DFT results

According to r2SCAN+U, TiVO4 [P-421m] (remark: without LO-TO splitting) has a maximum zone-center phonon frequency (no LO-TO splitting) of 814 cm-1.
At the r2SCAN level, Li5US5 [C2/m] (remark: without LO-TO splitting) shows a maximum zone-center phonon frequency (no LO-TO splitting) of 405 cm-1.
According to HSE06, MgBe2Al2N4 [P-3m1] (remark: without LO-TO splitting) has a maximum zone-center phonon frequency (no LO-TO splitting) of 1029 cm-1.
At the r2SCANh level, scheelite-type BaWO4 [I41/a] (remark: without LO-TO splitting) shows a maximum zone-center phonon frequency (no LO-TO splitting) of 955 cm-1. Experiment gives it a highest zone-centre phonon of 926 cm⁻¹ (scheelite, single crystal, 300 K, Raman scattering).
At the r2SCAN+rVV10 level, ordered NaSn0.5Ge0.5I1.5Br1.5 [R3] (remark: without LO-TO splitting) shows a maximum zone-center phonon frequency (no LO-TO splitting) of 190 cm-1.
At the r2SCAN level, MgSiO3 [Pbcn] (remark: without LO-TO splitting) shows a maximum zone-center phonon frequency (no LO-TO splitting) of 1158 cm-1. Experiment gives MgSiO3 (R-3) a highest zone-centre phonon of 802 cm⁻¹ (powder, 293 K, Raman spectroscopy).
According to r2SCAN, GdB3O6 [P-1] (remark: without LO-TO splitting) has a maximum zone-center phonon frequency (no LO-TO splitting) of 1533 cm-1.
At the r2SCANh level, KHI2 [C2/m] (remark: without LO-TO splitting) shows a maximum zone-center phonon frequency (no LO-TO splitting) of 603 cm-1.